Computed values

formula & space group & measured & method & result \\
\hline
hexagonal Sc$_{5}$Ge$_{3}$ & P6$_{3}$/mcm & - & optB88-vdW & volume per atom 20 Å^3/atom \\
tetragonal Co$_{2}$B & I4/mcm & saturation moment per atom = 0.507 μB (Al2Cu type, bulk magnetic measurements) & rev-vdW-DF2 & net spin moment 0.6 μB/atom \\
monoclinic CdP$_{4}$ & P2$_{1}$/c & volume = 20.67 Å³/atom (diffraction) & GGA-PBE & volume per atom 21 Å^3/atom \\
monoclinic WO$_{2}$ & - & a = 5.575, b = 4.9, c = 5.663 Å (polycrystal, powder X-ray diffraction, on the paper's own axes) & r²SCAN & lattice parameter a 5.563 angstrom; lattice parameter b 4.910 angstrom; lattice parameter c 5.672 angstrom; lattice parameter β 120.80 ° \\
trirutile ZnTa$_{2}$O$_{6}$ & - & - & r2SCAN+D3 & ε$_{∞}$ 5.10 \\
orthorhombic Ba$_{2}$SmInSe$_{5}$ & Cmc2$_{1}$ & a = 4.287, b = 18.805, c = 13.25 Å (153 K, diffraction, on the paper's own axes) & r2SCANh & lattice parameter a 4.313 angstrom; lattice parameter b 19.105 angstrom; lattice parameter c 13.439 angstrom \\
c-BAs & - & C44 = 149 GPa (cubic, single crystal, 298 K) & r2SCAN+rVV10 & elastic tensor component C$_{33}$ 292 GPa; elastic tensor component C$_{44}$ 159 GPa; elastic tensor component C$_{66}$ 159 GPa \\
ferroelectric LiTaO3 & R3c & volume = 10.56 Å³/atom (diffraction) & RPBE & volume per atom 11 Å^3/atom \\
empressite (AgTe) & - & - & r2SCAN-L & formation energy per atom -0.1 eV/atom \\
tetragonal Pb$_{3}$O$_{4}$ & P4$_{2}$/mbc & a = 8.815, c = 6.565 Å (minium, 298 K, X-ray diffraction) & RPBE & lattice parameter a 9.232 angstrom; lattice parameter c 6.848 angstrom \\
orthorhombic Ga$_{2}$SnGeS$_{6}$ & Fdd2 & - & BEEF-vdW & calculated smallest direct gap 1.12 eV \\
ferberite (FeWO$_{4}$) & - & a = 4.742, b = 5.722, c = 4.971 Å (synchrotron powder XRD, on the paper's own axes) & vdW-DF2 & lattice parameter a 4.771 angstrom; lattice parameter b 5.853 angstrom; lattice parameter c 5.082 angstrom; lattice parameter β 89.24 ° \\